First-principles data

At the DFT (PBEsol) level, the (100) surface plane of SrRhZn in P4/nmm, #129 (9.0 Å film) (remark: doubtful) shows an electronic DOS in a window of about ±0.2 eV centered on the Fermi energy of 0.339 states/eV per atom.
At the DFT (PBEsol) level, the (311) surface plane of Pd$_{3}$In in Pm-3m, #221 (6.0 Å film) shows an electronic DOS in a window of about ±0.2 eV centered on the Fermi energy of 0.717 states/eV per atom.
According to HSE12s, the (101) surface plane of Co$_{2}$CuAl$_{3}$ in P4/mmm, #123 (13.4 Å film) (remark: doubtful: the cells may be in different spin or electronic states, so their differences needn't come from the stated change) has an electronic DOS in a window of about ±0.2 eV centered on the Fermi energy of 0.247 states/eV per atom.
At the WC level, the (11-20) surface of Sr2Ca4La in P3m1 (9.7 Å film) shows an electronic DOS in a window of about ±0.2 eV centered on the Fermi energy of 1.219 states/eV per atom.
According to HSE06 hybrid DFT, the (11-20) surface plane of BaMgAuAg in R3m, #160 (4.7 Å film) has an electronic DOS in a window of about ±0.2 eV centered on the Fermi energy of 0.317 states/eV per atom.
According to HSE06 hybrid DFT, the (001) surface plane of Fe$_{2}$Ir in C2/m, #12 (5.8 Å film) has an electronic DOS in a window of about ±0.2 eV centered on the Fermi energy of 0.466 states/eV per atom, a DOS spin polarization near E$_{F}$ of -33.66 % and a largest local magnetic moment (spin contribution) of 3.356 Bohr magnetons.
According to DFT-LDA, the (001) surface plane of FeB-type ZrGe (13.4 Å film) has an electronic DOS in a window of about ±0.2 eV centered on the Fermi energy of 0.530 states/eV per atom.
According to DFT (PBEsol), the (001) surface plane of ZrIr$_{2}$Si in Cmcm, #63 (13.8 Å film) has an electronic DOS in a window of about ±0.2 eV centered on the Fermi energy of 0.687 states/eV per atom.
According to DFT-LDA, the (11-20) surface plane of Ni$_{2}$CuAl$_{4}$ in R-3m, #166 (10.1 Å film) has an electronic DOS in a window of about ±0.2 eV centered on the Fermi energy of 0.365 states/eV per atom.
At the HSEsol level, the (11-20) surface of MnCuGa in P-6m2 (10.2 Å film) shows an electronic DOS in a window of about ±0.2 eV centered on the Fermi energy of 0.268 states/eV per atom, a DOS spin polarization near E$_{F}$ of -24.53 % and a largest local magnetic moment (spin contribution) of 4.184 Bohr magnetons.
According to r2SCAN+rVV10, the (110) surface plane of YSc$_{2}$Cu in Cmcm, #63 (8.5 Å film) has an electronic DOS in a window of about ±0.2 eV centered on the Fermi energy of 1.263 states/eV per atom.
According to r2SCAN meta-GGA, the (110) surface plane of Ag$_{3}$Cu$_{2}$ in P4mm, #99 (4.0 Å film) (remark: doubtful) has an electronic DOS in a window of about ±0.2 eV centered on the Fermi energy of 0.235 states/eV per atom.
At the r2SCAN+SOC level, the (110) surface of CaLa2Zn in P4mm (10.3 Å film) shows an electronic DOS in a window of about ±0.2 eV centered on the Fermi energy of 1.105 states/eV per atom.
At the rMS-RPBEl level, the (001) surface of Pt4AuSn in P21/m (20.8 Å film) shows an electronic DOS in a window of about ±0.2 eV centered on the Fermi energy of 0.716 states/eV per atom.
According to r2SCAN meta-GGA, CeRuSiH in P4/nmm, #129 has an electronic DOS in a window of about ±0.2 eV centered on the Fermi energy of 0.668 states/eV per atom, a DOS spin polarization near E$_{F}$ of 50.10 % and a largest local magnetic moment (spin contribution) of 0.712 Bohr magnetons. Experiment gives it an ordered moment of 1.68 μB (for Ce, 1.5 K, neutron powder diffraction).
According to BEEF-vdW, the (11-20) surface of Y2HfN3 in P-3m1 (10.0 Å film) has an electronic DOS in a window of about ±0.2 eV centered on the Fermi energy of 0.392 states/eV per atom.
At the r2SCAN meta-GGA level, the (110) surface plane of ScHfCu in I4mm, #107 (8.9 Å film) shows an electronic DOS in a window of about ±0.2 eV centered on the Fermi energy of 0.980 states/eV per atom.
At the rev-vdW-DF2 level, a (11-20) film of Mg3Pd (about 12 Å thick, with Au for the outermost Mg) (remark: doubtful) shows an electronic DOS in a window of about ±0.2 eV centered on the Fermi energy of 0.368 states/eV per atom.
According to r2SCAN meta-GGA, the (101) surface plane of MnFe$_{2}$Ni$_{3}$ in P4/mmm, #123 (4.8 Å film) has an electronic DOS in a window of about ±0.2 eV centered on the Fermi energy of 0.651 states/eV per atom, a DOS spin polarization near E$_{F}$ of -51.39 % and a largest local magnetic moment (spin contribution) of 3.847 Bohr magnetons.
At the DFT (PBEsol) level, rhombohedral DyOF shows an electronic DOS in a window of about ±0.2 eV centered on the Fermi energy of 2.409 states/eV per atom, a DOS spin polarization near E$_{F}$ of -100 % and a largest local magnetic moment (spin contribution) of 4.841 Bohr magnetons.
According to DFT-LDA, a (100)-oriented slab of Ru$_{4}$Ni$_{3}$ (about 8 Å thick ({221} on the underlying cubic axes)) has an electronic DOS in a window of about ±0.2 eV centered on the Fermi energy of 1.414 states/eV per atom.
According to DFT-LDA, the (100) surface plane of CaPdAgSi$_{2}$ in I-4m2, #119 (10.5 Å film) has an electronic DOS in a window of about ±0.2 eV centered on the Fermi energy of 0.537 states/eV per atom.
According to r2SCAN+SOC, Au$_{5}$Cu in P4/mmm, #123 has an electronic DOS in a window of about ±0.2 eV centered on the Fermi energy of 0.265 states/eV per atom.
At the HSE12s level, the (010) surface plane of Ta$_{2}$Rh$_{3}$ in Fdd2, #43 (9.8 Å film) shows an electronic DOS in a window of about ±0.2 eV centered on the Fermi energy of 0.701 states/eV per atom.
At the optPBE-vdW level, V$_{5}$Mo$_{4}$ in I4/mmm, #139 shows an electronic DOS in a window of about ±0.2 eV centered on the Fermi energy of 0.896 states/eV per atom.
According to DFT (PBEsol), the (10-10) surface of Fe2PtNi in R-3m (5.3 Å film) has an electronic DOS in a window of about ±0.2 eV centered on the Fermi energy of 1.072 states/eV per atom, a DOS spin polarization near E$_{F}$ of -62.78 % and a largest local magnetic moment (spin contribution) of 2.972 Bohr magnetons.
According to MS1, the (11-20) surface of BaPdCuSi in R3m (6.3 Å film) has an electronic DOS in a window of about ±0.2 eV centered on the Fermi energy of 0.502 states/eV per atom.
According to DFT (PBEsol), the (001) surface of Cr2Ta2C3 in C2/m (9.7 Å film) has an electronic DOS in a window of about ±0.2 eV centered on the Fermi energy of 0.557 states/eV per atom, a DOS spin polarization near E$_{F}$ of -16.37 % and a largest local magnetic moment (spin contribution) of 0.747 Bohr magnetons.
According to vdW-DF-C09, the (110) surface plane of MgPd$_{5}$Ag$_{4}$ in P4/mmm, #123 (4.5 Å film) has an electronic DOS in a window of about ±0.2 eV centered on the Fermi energy of 0.507 states/eV per atom.
According to HSE06 hybrid DFT, the (100) surface plane of La$_{3}$Si$_{2}$C$_{2}$ in I4/mmm, #139 (7.6 Å film) has an electronic DOS in a window of about ±0.2 eV centered on the Fermi energy of 0.594 states/eV per atom.
At the DFT (PBEsol) level, the (110) surface plane of ZrCoNiZn in F-43m, #216 (4.2 Å film) (remark: doubtful) shows an electronic DOS in a window of about ±0.2 eV centered on the Fermi energy of 0.638 states/eV per atom.
According to DFT (PBEsol), the (110) surface plane of MoPt$_{2}$ in Immm, #71 (13.5 Å film) has an electronic DOS in a window of about ±0.2 eV centered on the Fermi energy of 0.721 states/eV per atom.